Calculated properties

Crystal & Symmetry & System & Functional & Remark & Result & measured \\
\hline
Zr2Sn2PtS10 & P-3m1 & at p = 0.5 GPa & r2SCAN+D3(BJ) & - & lowest optical-branch frequency at the BZ center (negative for an imaginary mode) 17.05 cm-1 & - \\
Mg2ScWS3O3 & P1 & - & PET-OMAD-S (machine-learned potential) & - & lowest optical-branch frequency at the BZ center (negative for an imaginary mode) 116.4 cm-1 & - \\
In3PSb2 & P3m1 & - & PET-OMat-S (machine-learned potential) & without LO-TO splitting & top zone-centre optical mode 277 cm-1 & - \\
HgZn2SeTe2 & Imm2 & ε = +1% along [010], all other strain components zero & HISS & - & theoretical band-gap energy 1.38 eV & - \\
InGaSbAs & P3m1 & - & optB88-vdW & - & mean atomic volume 30.4 Å³ per atom & - \\
NbTi5C6 & P-3m1 & - & GFN1-xTB (tight binding) & - & mean atomic volume 9.3 Å³ per atom & - \\
PdNiSi2 & Pmn21 & - & MACE-MPA-0 (machine-learned potential) & - & mean atomic volume 13.5 Å³ per atom & - \\
SrGeV2O8 & P-3 & - & r²SCAN & - & lattice constant a 5.250 Å; cell parameter along the c axis 6.801 Å; ρ_calc 3.991 g cm⁻³; average nearest-neighbor distance 1.792 Å & - \\
La2Rh4NiPdB2 & I4/mmm & - & HSE & without LO-TO splitting & top zone-centre optical mode 582 cm-1 & - \\
Mn4Al4Si3Ge & I4mm & - & LDA & doubtful: it includes the strain energy of another functional's geometry & enthalpy of formation -0.26 eV per atom & - \\
Rb2H2SSe & Pm & - & r²SCAN & - & lattice constant a 4.646 Å; lattice parameter b 5.263 Å; cell parameter along the c axis 7.028 Å; ρ_calc 2.801 g cm⁻³; average nearest-neighbor distance 1.978 Å; conventional unit cell angle β 101.7 degrees & - \\
4H-tin disulfide & P63mc & under biaxial strain of +1.5% in the (0001) plane & evGW0@r2SCAN & - & theoretical band-gap energy 2.27 eV & unstrained SnS2 (4-layer polytype, P63mc): band gap = 2.22 eV (optical absorption) \\
CdMgSTe & Pmm2 & - & PET-OMAD-S (machine-learned potential) & - & mean atomic volume 28.3 Å³ per atom & - \\
RbBrF2 & R-3m & - & GGA-PBEsol & without LO-TO splitting & top zone-centre optical mode 457 cm-1 & - \\
ZrCuAl & P-6m2 & - & r²SCAN & doubtful: two programs disagree under PBEsol & ħω_p (directional average) 2.533 eV; Drude plasma frequency for light polarized in the basal plane 2.847 eV; Drude plasma energy ħω_p along the c axis 1.746 eV; ⟨ρλ⟩ (orientational average) 29.16 10⁻¹⁶ Ω m²; out-of-plane (c-axis) ρλ product 50.15 10⁻¹⁶ Ω m² & - \\
Mg3Ta2O8 & R-3m & - & r2SCAN+rVV10 & - & effective mass of electrons 0.46 m_e & - \\